Computed values

compound	space group	method	MLIP-relaxed volume (no DFT relaxation) [A^3/atom]	formation energy from a machine-learning potential on its own relaxed structure without DFT relaxation [eV atom⁻¹]	MLIP energy above competing phases (MLIP-relaxed structure, no DFT relaxation) [meV atom⁻¹]	measured
TaC	P6$_{3}$/mmc	a learned potential, on a structure that the potential relaxed and DFT didn't	11.18	-0.663	74	TaC (Fm-3m): volume = 11.04 Å³/atom (diffraction), formation enthalpy = -144.1 kJ/mol (298 K)
Ca$_{10}$Rh$_{8}$Te$_{21}$	P312	a learned potential, on a structure that the potential relaxed and DFT didn't	28.38	-1.078	115	-
CsTi$_{9}$N$_{12}$	C2/m	a learned potential, on a structure that the potential relaxed and DFT didn't	13.02	-1.382	104	-
Li$_{2}$Al$_{2}$Ta$_{2}$O$_{9}$	P$\bar{3}$c1	a learned potential, on a structure that the potential relaxed and DFT didn't	10.45	-3.028	120	-